Simulation summary

| crystal | symmetry | system | method | remark | result | experiment |
|---|---|---|---|---|---|---|
| triclinic C10H2CuF12O4 | P-1 | at 4 GPa | r²SCAN+D3(BJ) | - | a-axis length 4.614 angstrom; c-axis length 10.96 angstrom; crystal density 2.844 g/cc; ⟨dNN⟩ 1.296 angstrom; minimum first-shell coordination distance d_min of C 1.071 angstrom; maximum first-shell bond length around carbon 1.529 angstrom | C10H2CuF12O4 (P-1): a = 5.53, b = 6.038, c = 11.266 Å (248 K, X-ray diffraction, on the paper's own axes) |
| cubic Ag4TeO4S | P2_13 | - | DFT (r2SCAN) | - | a-axis length 8.732 angstrom; crystal density 6.535 g/cc; ⟨dNN⟩ 1.987 angstrom; minimum first-shell coordination distance d_min of O 1.462 angstrom; maximum first-shell bond length around oxygen 1.491 angstrom | a = 8.626 Å (powder X-ray diffraction) |
| orthorhombic FrRbMnF5 | Pmmm | - | hybrid DFT (HSE06) | - | a-axis length 4.235 angstrom; lattice parameter b 6.085 angstrom; c-axis length 6.679 angstrom; crystal density 4.423 g/cc; ⟨dNN⟩ 2.207 angstrom | - |
| monoclinic C10H6Tl2F4N4 | C2/m | - | r²SCAN+D3(BJ) | doubtful | a-axis length 10.20 angstrom; lattice parameter b 9.263 angstrom | - |